Computed values

Crystal, Space group, Case, Theory, Remark, Ionization potential [eV], observed
SnSb2Te4, R-3m, "atomically thin sheet, 1-layer", r²SCAN+rVV10, -, 4.95, -
BiSbSe3, R3m, "atomically thin sheet, 3-layer stack", DFT-PBE, doubtful, 5.36, -
Sb2SSeTe, R3m, "atomically thin sheet, 2-layer stack", r²SCAN+D3(BJ), doubtful, 5.24, -
(11-20)-oriented Y3In2N5 surface, R-3m, film thickness 3.4 Å, DFT-HSE06, -, 4.03, -
(010)-oriented GaAl2P2As surface, Imm2, film thickness 17.8 Å, DFT-r2SCAN, -, 5.56, -
germanium disulfide, P42/nmc, "atomically thin sheet, 3-layer stack", PBE+D3(BJ), -, 5.62, -
Hf4P2SeS3Cl2, -, atomically thin sheet, DFT-HSE06, doubtful, 5.70, -
Sb4SeTe5, -, atomically thin sheet, DFT-r2SCAN, -, 5.08, -
beta-Ge3N4, P63/m, "(0001) surface, 4.6 Å film", DFT-PBEsol, -, 6.14, -
LaTi2TaO8, I-4m2, "(100) surface, 7.1 Å film", DFT-PBE, -, 6.81, -
(010)-oriented HZO surface, Pmmn, film thickness 3.6 Å, DFT-PBE, -, 6.35, -
BiSb3Se6, -, atomically thin sheet, DFT-HSE06, -, 5.81, -
MgZrN2, R-3m, "(11-20) surface, 9.7 Å film", r²SCAN+rVV10, -, 4.09, -
wurtzite InN, P63mc, "(10-10) surface, 9.2 Å film", DFT-PBE, -, 5.00, -
(11-20)-oriented Pb3SSeTe surface, P3m1, film thickness 6.5 Å, DFT-PBE, -, 4.47, -
Bi2Sb2S3Te3, Cm, "atomically thin sheet, 2-layer stack", DFT-HSE06, "doubtful: the run may have ended in a false, metastable or unconverged electronic or spin state", 5.59, -
(100)-oriented GeSc2Se2Te2 surface, Imm2, film thickness 8.6 Å, HSE03, -, 4.78, -
(100)-oriented Al5PAs4 surface, Imm2, film thickness 6.0 Å, DFT (LDA), -, 5.56, -
(11-20)-oriented GaAl2PAs2 surface, P3m1, film thickness 4.0 Å, PBE+D3(BJ), -, 5.57, -
SnPtS4, P2/m, "atomically thin sheet, 1-layer", PBE+D3(BJ), -, 6.08, -
altaite (lead telluride), -, "(001) face, film thickness 12.9 Å", DFT-PBE, -, 4.51, PbTe (Fm-3m): ionisation energy = 5 eV (sum of gap and electron affinity)
(110)-oriented cubic cadmium telluride surface, F-43m, film thickness 13.6 Å, DFT-PBE, -, 5.29, ionisation energy = 5.8 eV ((110) face)
(001)-oriented trirutile-type magnesium tantalate surface, -, film thickness 4.6 Å, HSE06@PBE, -, 8.83, -
tungsten disulfide, -, "point defect V_S^0 in a sheet, supercell size: 36 atoms", DFT-PBEsol, -, 5.79, -
InGa3Te2SeS, -, atomically thin sheet, DFT-PBEsol, doubtful, 5.36, -
(11-20)-oriented CuPt-ordered Ga2PAs surface, -, film thickness 7.8 Å, DFT (LDA), -, 5.31, -
magnesium oxide, -, "thin film exposing the (001) face, ~10 Å thick, outermost Mg replaced by Ge", DFT-HSE06, -, 5.60, -
InGaSbAs, R3m, "(11-20) surface, 4.3 Å film", DFT-PBEsol, -, 4.97, -
Zn2PI, R3m, "atomically thin sheet, 1-layer", DFT (LDA), doubtful, 4.70, -
(100)-oriented K4IrO4 surface, I4/m, film thickness 11.7 Å, DFT-PBEsol, -, 1.55, -
HgTe, F-43m, "(110) surface, 11.5 Å film", DFT-PBE, -, 4.72, HgTe (F-43m): ionisation energy = 5.5 eV (photoelectric threshold)
(100)-oriented CsRbO2 surface, Imm2, film thickness 10.5 Å, PBE+D3, -, 1.97, -